Computed values

| Crystal | Space group | Theory | Volume [Å³/atom] | experiment |
|---|---|---|---|---|
| Ba₂SeBr₂ | R-3m | r2SCAN+rVV10 | 39 | - |
| intermetallic Pd₂AuGa₂ | P4/mbm | DFT-r2SCAN | 15 | - |
| Sc₃AlC₃ (scandium aluminum carbide) | Pmma | DFT-r2SCAN | 15 | - |
| K₂CrPuS₄ (potassium chromium plutonium sulfide) | P2/m | DFT-r2SCAN | 24 | - |
| Li₂Ce₂Ge₃ (lithium cerium germanide) | Cmcm | DFT-r2SCAN | 21 | volume 20.88 Å³/atom (200 K, diffraction) |
| intermetallic LaCuSn | F-43m | DFT-r2SCAN | 25 | - |
| intermetallic Ru₂HfAl | P4/mmm | DFT-r2SCAN | 15 | - |
| intermetallic ZrPd₂Pt₅ | I4/mmm | DFT-r2SCAN | 16 | - |